| formula | space group | system | method | remark | result | lab value |
|---|---|---|---|---|---|---|
| tetragonal YbCr<sub>4</sub>Al<sub>8</sub> | I4/mmm, #139 | cobalt incorporated on the chromium sublattice, doped with 25% cobalt | vdW-DF2 | 4f moments left out | DOS near E<sub>F</sub> (about ±0.4 eV) 0.738 states/eV per atom; spin polarization near the Fermi level 0.29 %; net spin magnetic moment per cell 3.797 Bohr magnetons; max. atomic spin moment m<sub>s</sub> 1.919 Bohr magnetons | - |
| rhombohedral Sc<sub>4</sub>PtPd<sub>2</sub>Zn | R-3m, #166 | tantalum incorporated on the scandium sublattice (14-fold site), substitution level 1/16 | hybrid DFT (HSE06) | - | DOS near E<sub>F</sub> (about ±0.4 eV) 0.531 states/eV per atom | - |
| Ni2CuZn5 | I4/mmm | Li substituting for Cu, 1 in 4 | r2SCAN-L | - | DOS near E<sub>F</sub> (about ±0.4 eV) 0.395 states/eV per atom | - |
| Ba2CuO3 | Immm | - | TM | - | DOS near E<sub>F</sub> (about ±0.4 eV) 0.127 states/eV per atom | - |
| tetragonal Ti<sub>2</sub>PdSi<sub>2</sub> | P4/mbm, #127 | - | optB88-vdW | - | DOS near E<sub>F</sub> (about ±0.4 eV) 0.608 states/eV per atom | - |
| gupeiite (Fe<sub>3</sub>Si) | - | - | OFR2 | - | DOS near E<sub>F</sub> (about ±0.4 eV) 0.827 states/eV per atom; spin polarization near the Fermi level -4.63 %; max. atomic spin moment m<sub>s</sub> 2.543 Bohr magnetons | ordered moment 1.2 μB (for Fe) |
| AgCuIn4 | Fmmm | Pt substituting for Cu, 1 in 4 | vdW-DF | doubtful: the average over energy may be far from the value at the Fermi level itself, and can even change the other way | DOS near E<sub>F</sub> (about ±0.4 eV) 0.372 states/eV per atom | - |
| tetragonal Mg<sub>6</sub>InSn | P4/mmm, #123 | - | r2SCAN+SOC | doubtful | DOS near E<sub>F</sub> (about ±0.4 eV) 0.423 states/eV per atom | - |
| Ru2Co3Ni5Ag6 | P1 | - | BEEF-vdW | - | DOS near E<sub>F</sub> (about ±0.4 eV) 1.113 states/eV per atom; spin polarization near the Fermi level -49.73 %; max. atomic spin moment m<sub>s</sub> 1.779 Bohr magnetons | - |
| triclinic GaAl<sub>2</sub>N<sub>2</sub>As | P1, #1 | - | DFT (r2SCAN) | - | DOS near E<sub>F</sub> (about ±0.4 eV) 0.049 states/eV per atom | - |
| trigonal Cr<sub>2</sub>TiW<sub>2</sub>N<sub>5</sub> | P3m1, #156 | neutral missing chromium atom (site 1 of 2), supercell of 40 atoms | vdW-DF2 | doubtful | DOS near E<sub>F</sub> (about ±0.4 eV) 0.501 states/eV per atom; spin polarization near the Fermi level 19.13 %; net spin magnetic moment per cell 6.43 Bohr magnetons; max. atomic spin moment m<sub>s</sub> 1.532 Bohr magnetons | - |
| orthorhombic NaSrTa<sub>2</sub>O<sub>6</sub> | Cmmm, #65 | neutral native oxygen interstitial, supercell of 30 atoms | DFT-PBEsol | - | DOS near E<sub>F</sub> (about ±0.4 eV) 0.094 states/eV per atom | - |
| monoclinic In<sub>4</sub>HgTe<sub>3</sub> | P2/c, #13 | - | r2SCAN+D3(BJ)-ATM | - | DOS near E<sub>F</sub> (about ±0.4 eV) 0.329 states/eV per atom | - |
| ScTe | P63/mmc | - | AM05 | - | DOS near E<sub>F</sub> (about ±0.4 eV) 0.683 states/eV per atom | - |
| L21 HfAu<sub>2</sub>In | - | zinc incorporated on the indium sublattice, substitution level 1/8 | hybrid DFT (HSE06) | - | DOS near E<sub>F</sub> (about ±0.4 eV) 0.224 states/eV per atom | - |
| orthorhombic ZrInSb<sub>2</sub> | Amm2, #38 | yttrium incorporated on the zirconium sublattice, substitution level 1/6 | DFT-PBEsol | - | DOS near E<sub>F</sub> (about ±0.4 eV) 0.398 states/eV per atom | - |